| Formula | Space group | System | Method | Result | experiment |
|---|---|---|---|---|---|
| MnFeO3 | C2/c, monoclinic | - | r2SCAN+U | theoretical Eg (direct) 0.37 eV | - |
| Ta2NbO8 | Cmm2, orthorhombic | - | r²SCAN | mean discharge potential against lithium with a lower cut-off of 0.05 V 0.99 V; Li storage capacity down to 0.05 V 736 mAh/g; relative volume change upon reaction with lithium down to 0.05 V 56 % | - |
| BaSO4 | P42/mcm, tetragonal | - | HSE06 | theoretical band gap 6.14 eV | - |
| BaMgTe3 | P21/c, monoclinic | - | r²SCAN | V/N 38.3 Å^3/atom | - |
| CuInSn2SiN4 | P21/c, monoclinic | - | r2SCAN+rVV10 | V/N 14.7 Å^3/atom | - |
| RbBaLuTeO6 | F-43m, cubic | - | r²SCAN | V/N 14.3 Å^3/atom | - |
| LaHfO2(AsO4) | P2/c | - | r2SCAN+rVV10 | theoretical Eg (direct) 4.70 eV | - |
| BaHfSe3 | Pnma, orthorhombic | - | an optimally tuned hybrid with spin-orbit coupling | theoretical band gap 1.38 eV | - |
| TlAgS | Pnma, orthorhombic | - | r²SCAN | formation enthalpy -0.29 eV atom⁻¹ | formation enthalpy -72.91 kJ/mol (298 K, EMF) |
| HfAlC | P-3, trigonal | - | r²SCAN | V/N 14.2 Å^3/atom | - |
| ordered KTe0.5Se1.5 | P21/c, monoclinic | - | G0W0 from r2SCAN (with r2SCAN's spin-orbit coupling added) | theoretical direct bandgap Eg,dir (G0W0 with SOC) 3.18 eV; theoretical energy of the minimum direct gap above Eg in G₀W₀ with SO coupling 0.07 eV | - |
| La7B | Pmm2, orthorhombic | - | r²SCAN | formation enthalpy -0.08 eV atom⁻¹ | - |
| MnFe8P | P63/mmc, hexagonal | - | r²SCAN | V/N 11.8 Å^3/atom | - |
| Mg4In14Sb17 | Imm2, orthorhombic | - | r2SCAN+rVV10 | V/N 33.9 Å^3/atom | - |
| Ba2OTe | P4/nmm, tetragonal | - | r²SCAN | theoretical Eg (direct) 2.20 eV | optical gap 2.93 eV (for light polarised perpendicular to c, at an unstated temperature, by optical absorption, on a thin flake of a single crystal) |
| Tm5Os2Te2 | Cmce, orthorhombic | - | r2SCAN+rVV10 | formation enthalpy -0.89 eV atom⁻¹ | - |
| BaGa4 | I4/mmm, tetragonal | - | the RPA on formation and cohesion (on r2SCAN's orbitals) | RPA atomization energy per atom 3.03 eV atom⁻¹; RPA formation energy -0.49 eV atom⁻¹ | - |
| Lu2ZnO4 | Cmc21 | - | r²SCAN | V/N 11.9 Å^3/atom | - |
| AuAlWO6 | P2/c, monoclinic | - | r²SCAN | formation enthalpy -1.92 eV atom⁻¹ | - |
| LaVMn2 | P3, trigonal | - | r²SCAN | site magnetic moment (max.) 3.71 μ_B; μ0M 0.03 T; magnitude of the spin polarization at the Fermi level 53 % | - |
| Cu2MnHfS4 | Pna21, orthorhombic | - | r2SCAN+rVV10 | V/N 17.8 Å^3/atom | - |
| Na2InBi | Fm-3m, cubic | start: HSE06 | G0W0 from HSE06 with spin-orbit coupling | G₀W₀ margin of the topological class 0.34 eV; signed inversion gap at the G0W0 level (negative when bands are inverted) -0.34 eV | - |
| VFeP | Pnma, orthorhombic | - | r²SCAN | crystal density 6.77 g/cm^3; energy above the convex hull of competing phases -75 meV atom⁻¹; cohesive energy (E_coh) 4.95 eV atom⁻¹; density of states at the Fermi level 0.24 per eV per atom | - |
| VSe2 | Pa-3, cubic | - | r2SCAN+rVV10 | theoretical band gap 0.64 eV | - |
| Sc3MoO6 | Ia-3, cubic | double counting: following, bands: r2scan, kelvin: 600 | r2SCAN+DMFT at 600 K, paramagnetic | DMFT band gap in the paramagnetic phase 2.3 eV; largest long-time local moment (z component, paramagnetic DMFT) 2.76 μ_B; maximum DMFT instantaneous local moment √⟨m_z²⟩ 2.93 μ_B | - |
| Ti2CrAl5 | P4/mmm | - | r²SCAN | site magnetic moment (max.) 2.77 μ_B; μ0M 0.00 T; magnitude of the spin polarization at the Fermi level 0.00 %; FM stabilisation energy against the most favourable competing order -45 meV per magnetic atom | - |
| NbSi | Cmcm, orthorhombic | (101) surface plane | r²SCAN | E_vac − EF 4.37 eV | - |
| In4SnTe3 | I4/mcm | - | r2SCAN+rVV10 | V/N 29.8 Å^3/atom | - |
| LiCo2Si | Fm-3m, cubic | - | r²SCAN | crystal density 6.42 g/cm^3; energy above the convex hull of competing phases 8 meV atom⁻¹; cohesive energy (E_coh) 4.22 eV atom⁻¹; density of states at the Fermi level 0.34 per eV per atom | - |
| Ca3Y2Sb4 | P41212, tetragonal | - | r²SCAN | V/N 29.9 Å^3/atom | - |
| BaIr2O5 | P-1, triclinic | - | r²SCAN | site magnetic moment (max.) 0.38 μ_B; μ0M 0.00 T; FM stabilisation energy against the most favourable competing order -10 meV per magnetic atom | - |
| Ti17CrO3 | R3m, rhombohedral | - | GGA-PBEsol | compression modulus 138 GPa | - |